HfZrGe2O8 (Immm) (at 5 GPa) was studied in r2SCAN meta-GGA (remark: without LO-TO splitting), where its highest phonon wavenumber at q = 0 (without LO–TO splitting) equals 839 cm^-1.
InAlSb2 (P3m1) was studied in N12, where its V/N equals 31.6 Å^3/atom.
AlTiNb2C2 (P6_3mc) was studied in DFT (PBEsol) (remark: without LO-TO splitting), where its highest phonon wavenumber at q = 0 (without LO–TO splitting) equals 656 cm^-1.
Within r2SCAN+SOC, TaNbCu3Al3 (P4mm) is found to have a ΔH_f of -0.07 eV atom⁻¹.
Within DFT-LDA, CaB2C2 (Pnnm) is found to have a Debye temperature from elastic constants of 961.2 K.
Within PET-OMat-S (machine-learned potential), Sn4PbGeSi2 (I-4) is found to have a compression modulus of 43 GPa.
Within WC, ZrTa5CN2 (P3m1) is found to have a calculated bandgap energy of 0.00 eV.
Cu4Si (I4/m) was studied in optB86b-vdW, where its V/N equals 11.8 Å^3/atom.
Within r2SCAN meta-GGA, NiB2 (P6_3/mmc) (remark: without LO-TO splitting) is found to have a highest phonon wavenumber at q = 0 (without LO–TO splitting) of 664 cm^-1.
Within DFT (PBEsol), TlMgCsF4 (I4mm) is found to have a compression modulus of 34 GPa.
BiMgO3 (R-3) was studied in BEEF-vdW, where its compression modulus equals 110 GPa.
Within r2SCAN meta-GGA, Ca2SiSe2S2 (Cc) is found to have a conduction-band effective mass of 0.64 m_e.
Within PET-OMAD-S (machine-learned potential), AlBP2 (P-4m2) ((001) in-plane biaxial strain of +1%, no out-of-plane cell relaxation) is found to have an E_strained − E_unstrained of 2.295 meV/atom and a mean biaxial stress (tension positive) of 2.298 GPa.
WV4Ta (F-43m) was studied in PET-OMat-S (machine-learned potential), where its min. optical phonon freq. at Γ (imag. as negative) equals 148.2 cm^-1.
Al4PAs2Sb (R3m) (uniaxially strained by +3% along [0001]) was studied in SOGGA, where its E_strained − E_unstrained equals 7.661 meV/atom and its uniaxial tensile stress (negative in compression) equals 3.527 GPa.
Within r2SCAN+D3(BJ)-ATM, zinc-blende BP (F-43m) (uniaxially strained by -2% along [110]) is found to have a V/N of 11.4 Å^3/atom. Experimentally, unstrained BP (F-43m) has a volume of 11.77 Å³/atom (diffraction).
Within r2SCAN meta-GGA, Y4C2SbP (P-6m2) is found to have a calculated bandgap energy of 0.00 eV.
Rh2CaBaGe2 (P4mm) was studied in DFT-LDA, where its calculated bandgap energy equals 0.00 eV.
InCsCl2 (R-3m) was studied in DFT (PBEsol) (remark: doubtful), where its reciprocal of the direction-averaged inverse hole effective mass equals 1.530 m_e.
Na2HgSiS4 (I-42m) was studied in PET-OMat-S (machine-learned potential), where its compression modulus equals 37 GPa.
Within DFT-LDA, ScYNa2S4 (P-3m1) (remark: doubtful: it includes the strain energy of another functional's geometry) is found to have a ΔH_f of -1.90 eV atom⁻¹.
PtRuO4 (Cmmm) ((001) in-plane biaxial strain of +2.4%, no out-of-plane cell relaxation) was studied in HISS (remark: doubtful: the run may have ended in a false, metastable or unconverged electronic or spin state), where its calculated bandgap energy equals 0.62 eV.
MoVN (P4/nmm) was studied in SG4, where its ΔH_f equals -0.74 eV atom⁻¹.
Ti2Mg2SrO7 (Imm2) (uniaxially strained by -2% along [100]) was studied in r2SCAN meta-GGA, where its static dielectric constant equals 88.3.